Calculated properties

| Compound | Symmetry | System | Functional | Remark | Result | experiment |
|---|---|---|---|---|---|---|
| triclinic Cd₂Zn₄Se₄STe | P1 | - | DFT-PBEsol | - | directional harmonic mean hole mass ⟨1/m_h*⟩⁻¹ 0.238 m₀; Hill shear modulus 22.49 GPa; VRH-averaged elastic modulus E 59.86 GPa; VRH Poisson's ratio 0.331; polycrystalline longitudinal sound velocity 4.045 km/s | - |
| cubic NiCuZnAl | F4̄3m | with the lattice vectors of PdCuZnAl | r2SCAN+rVV10 | - | net spin moment 0.00 μB/atom | - |
| CuPt-ordered GaAlAs₂ | R3m | - | DFT-PBEsol | - | volume per atom 22.8 Å3/atom | - |
| Ba2InO4 | I4/mmm | - | HSEsol | - | volume per atom 16.3 Å3/atom | - |
| orthorhombic SnPbSi₂O₈ | Cmm2 | with the lattice vectors of SnGeSi₂O₈ | DD-RSH-CAM | - | computed energy band gap 5.25 eV | - |
| Rb2LaScS4 | P-3m1 | - | SCAN+rVV10 | - | formation enthalpy -2.10 eV atom⁻¹ | - |
| CaWO4 | I41/a | - | HLE17 | - | computed direct band gap 4.154 eV | - |
| Cr3WSb8 | P422 | -3.6% biaxial strain in the (110) plane | optPBE-vdW | - | volume per atom 20.4 Å3/atom | - |
| Mg2Cd2SeS3 | P1 | - | RS-DDH | - | computed energy band gap 3.06 eV | - |
| AlN | Fm-3m | +2.4% biaxial strain in the (001) plane | PET-OMat-S (machine-learned potential) | - | volume per atom 8.7 Å3/atom | unstrained AlN (P63mc): volume = 10.43 Å³/atom (diffraction) |
| monoclinic Ga₃TeSe₂ | Cm | - | r2SCAN+D3(BJ) | - | lowest zone-center optical phonon frequency (negative if imaginary) 50.31 cm^-1 | - |
| Al2In | C2/m | - | DFT (LDA) | doubtful: it includes the strain energy of another functional's geometry | formation enthalpy 0.15 eV atom⁻¹ | - |